Computed values

According to a learned potential, on a structure that the potential relaxed and DFT didn't, B₄BeW₄ in Cmcm has a MLIP-relaxed volume (no DFT relaxation) of 9.94 Å^3/atom, a MLIP formation energy (MLIP-relaxed structure, no DFT relaxation) of -0.291 eV/atom and a ML-potential decomposition energy (negative if stable, structure relaxed by the potential and not by DFT) of 46 meV/atom. At the a learned potential, on a structure that the potential relaxed and DFT didn't level, Ag₂CV₂ in P3̄m1 shows a MLIP-relaxed volume (no DFT relaxation) of 13.35 Å^3/atom, a MLIP formation energy (MLIP-relaxed structure, no DFT relaxation) of -0.176 eV/atom and a ML-potential decomposition energy (negative if stable, structure relaxed by the potential and not by DFT) of 123 meV/atom. According to a learned potential, on a structure that the potential relaxed and DFT didn't, BaZr9B12Bi5 in P31m has a MLIP-relaxed volume (no DFT relaxation) of 16.46 Å^3/atom, a MLIP formation energy (MLIP-relaxed structure, no DFT relaxation) of -0.838 eV/atom and a ML-potential decomposition energy (negative if stable, structure relaxed by the potential and not by DFT) of 81 meV/atom. According to a learned potential, on a structure that the potential relaxed and DFT didn't, Zr2S in Amm2 has a MLIP-relaxed volume (no DFT relaxation) of 19.63 Å^3/atom, a MLIP formation energy (MLIP-relaxed structure, no DFT relaxation) of -1.119 eV/atom and a ML-potential decomposition energy (negative if stable, structure relaxed by the potential and not by DFT) of 147 meV/atom. According to a learned potential, on a structure that the potential relaxed and DFT didn't, Co₂Pd₂SeTe₅ in Pmmn has a MLIP-relaxed volume (no DFT relaxation) of 21.76 Å^3/atom, a MLIP formation energy (MLIP-relaxed structure, no DFT relaxation) of -0.228 eV/atom and a ML-potential decomposition energy (negative if stable, structure relaxed by the potential and not by DFT) of 116 meV/atom. At the a learned potential, on a structure that the potential relaxed and DFT didn't level, NaVO3 in Pnma shows a MLIP-relaxed volume (no DFT relaxation) of 13.58 Å^3/atom, a MLIP formation energy (MLIP-relaxed structure, no DFT relaxation) of -2.330 eV/atom and a ML-potential decomposition energy (negative if stable, structure relaxed by the potential and not by DFT) of 76 meV/atom. Measurements on NaVO3 (Pnma) find a volume of 13.85 Å³/atom (diffraction). Measurements on NaVO3 (monoclinic, C2/c) find a formation enthalpy of -1145 kJ/mol, or -2.373 eV/atom (298 K). At the a learned potential, on a structure that the potential relaxed and DFT didn't level, HK₅Mo₃O₁₂ in P1̄ shows a MLIP-relaxed volume (no DFT relaxation) of 16.73 Å^3/atom, a MLIP formation energy (MLIP-relaxed structure, no DFT relaxation) of -2.105 eV/atom and a ML-potential decomposition energy (negative if stable, structure relaxed by the potential and not by DFT) of 33 meV/atom. According to a learned potential, on a structure that the potential relaxed and DFT didn't, AgAs₄CuY₃ in R3m has a MLIP-relaxed volume (no DFT relaxation) of 21.76 Å^3/atom, a MLIP formation energy (MLIP-relaxed structure, no DFT relaxation) of -1.114 eV/atom and a ML-potential decomposition energy (negative if stable, structure relaxed by the potential and not by DFT) of 99 meV/atom. According to a learned potential, on a structure that the potential relaxed and DFT didn't, LaPt in P1 has a MLIP-relaxed volume (no DFT relaxation) of 25.03 Å^3/atom, a MLIP formation energy (MLIP-relaxed structure, no DFT relaxation) of -1.063 eV/atom and a ML-potential decomposition energy (negative if stable, structure relaxed by the potential and not by DFT) of 61 meV/atom. In experiments on LaPt (Cmcm), the formation enthalpy is -199 kJ/mol (298 K, high temperature calorimetry). According to a learned potential, on a structure that the potential relaxed and DFT didn't, LaSc8Ge2S8 in P2/m has a MLIP-relaxed volume (no DFT relaxation) of 20.21 Å^3/atom, a MLIP formation energy (MLIP-relaxed structure, no DFT relaxation) of -1.895 eV/atom and a ML-potential decomposition energy (negative if stable, structure relaxed by the potential and not by DFT) of 36 meV/atom. According to a learned potential, on a structure that the potential relaxed and DFT didn't, Mo4OsSi10 in I4/m has a MLIP-relaxed volume (no DFT relaxation) of 13.22 Å^3/atom, a MLIP formation energy (MLIP-relaxed structure, no DFT relaxation) of -0.369 eV/atom and a ML-potential decomposition energy (negative if stable, structure relaxed by the potential and not by DFT) of 83 meV/atom. At the a learned potential, on a structure that the potential relaxed and DFT didn't level, Cu₂O₅Si₂ in P2/c shows a MLIP-relaxed volume (no DFT relaxation) of 14.61 Å^3/atom, a MLIP formation energy (MLIP-relaxed structure, no DFT relaxation) of -2.263 eV/atom and a ML-potential decomposition energy (negative if stable, structure relaxed by the potential and not by DFT) of 48 meV/atom. At the a learned potential, on a structure that the potential relaxed and DFT didn't level, LiMgZnInS4 in P21/m shows a MLIP-relaxed volume (no DFT relaxation) of 19.18 Å^3/atom, a MLIP formation energy (MLIP-relaxed structure, no DFT relaxation) of -1.187 eV/atom and a ML-potential decomposition energy (negative if stable, structure relaxed by the potential and not by DFT) of 77 meV/atom. According to a learned potential, on a structure that the potential relaxed and DFT didn't, InRh₂Sn in I4/mmm has a MLIP-relaxed volume (no DFT relaxation) of 16.30 Å^3/atom, a MLIP formation energy (MLIP-relaxed structure, no DFT relaxation) of -0.486 eV/atom and a ML-potential decomposition energy (negative if stable, structure relaxed by the potential and not by DFT) of 62 meV/atom. At the a learned potential, on a structure that the potential relaxed and DFT didn't level, Cr₄Mo₄Si₂₃Tc₄ in P1 shows a MLIP-relaxed volume (no DFT relaxation) of 12.81 Å^3/atom, a MLIP formation energy (MLIP-relaxed structure, no DFT relaxation) of -0.383 eV/atom and a ML-potential decomposition energy (negative if stable, structure relaxed by the potential and not by DFT) of 48 meV/atom. According to a learned potential, on a structure that the potential relaxed and DFT didn't, CsIr2SiAs in P4/nmm has a MLIP-relaxed volume (no DFT relaxation) of 23.22 Å^3/atom, a MLIP formation energy (MLIP-relaxed structure, no DFT relaxation) of -0.420 eV/atom and a ML-potential decomposition energy (negative if stable, structure relaxed by the potential and not by DFT) of 113 meV/atom.